[SOGGA11] hexagonal Gd2O3 [P-3m1], +1% biaxial strain in the (10-10) plane: volume = 14.5 Å³/atom; vs experiment: unstrained Gd2O3 (Ia-3): volume 15.70 Å³/atom (diffraction)
[DFT-PBEsol] Pd8Ni3Pt [P1, #1]: volume = 13.8 Å³/atom